* orthorhombic NbCrP3 (Pmc2_1, No. 26): r2SCAN+rVV10 formation enthalpy -0.6 eV/atom
* hexagonal Sc2W3N6 (P6_3/mmc, No. 194): r²SCAN formation enthalpy -0.9 eV/atom
* cubic Ba2BiSbO6: r²SCAN formation enthalpy -2.2 eV/atom
* Na2TcPb (R3m): r²SCAN formation enthalpy -0.1 eV/atom
* monoclinic BaB5O7N (P2_1, No. 4): r²SCAN formation enthalpy -2.5 eV/atom
* ThMn12-type YFe12 (I4/mmm): r²SCAN formation enthalpy 0.0 eV/atom
* orthorhombic ZnFeAuSe3 (P2_12_12, No. 18): r2SCAN+rVV10 formation enthalpy -0.4 eV/atom
* orthorhombic LaCoInO5 (Pmmm, No. 47): r2SCAN+U formation enthalpy -1.9 eV/atom
* MnCoSi4 (P4/mmm): r²SCAN formation enthalpy -0.2 eV/atom
* monoclinic Mn2CrS3 (C2/c, No. 15): r²SCAN formation enthalpy -1.0 eV/atom
* orthorhombic Ti2O3 (Fddd, No. 70): r2SCAN+U formation enthalpy -3.1 eV/atom; vs measured: Ti2O3 (Cr2O3 type, R-3c): formation enthalpy -375.5 kcal/mol (298 K)
* trigonal Ge3MoO6 (P-31c, No. 163): r2SCAN+U formation enthalpy -1.7 eV/atom
* Fe5O8 (P-1): r2SCAN+U formation enthalpy -1.6 eV/atom
* tetragonal MgSe (P4_222, No. 93): r²SCAN formation enthalpy -1.2 eV/atom; vs measured: MgSe (Fm-3m): formation enthalpy -293 kJ/mol (powder, tabulated experimental enthalpy)
* monoclinic Ta7C (C2/m, No. 12): r²SCAN formation enthalpy -0.2 eV/atom
* orthorhombic CsPbBSe3 (Pnma, No. 62), no spin: r2SCAN+rVV10 formation enthalpy -0.7 eV/atom
* orthorhombic Ge2Sb2Se7 (Pmmn, No. 59): r2SCAN+rVV10 formation enthalpy -0.3 eV/atom
* monoclinic Bi2NbO5 (P2_1/c, No. 14): r2SCAN+rVV10 formation enthalpy -1.9 eV/atom
* triclinic Cs5CBr4 (P-1, No. 2): r²SCAN formation enthalpy -1.6 eV/atom
* orthorhombic ZrRu2O5 (Pmn2_1, No. 31): r²SCAN formation enthalpy -2.0 eV/atom
* orthorhombic PdGa2Se4 (Pnnm, No. 58): r2SCAN+rVV10 formation enthalpy -0.6 eV/atom
* triclinic Ta2VN5 (P-1, No. 2): r²SCAN formation enthalpy -1.1 eV/atom
* hexagonal CaCuAs (P6_3/mmc, No. 194): r²SCAN formation enthalpy -1.0 eV/atom
* trigonal ordered NiSb0.25As0.75 (P-3m1, No. 164): PBEsol formation enthalpy -0.3 eV/atom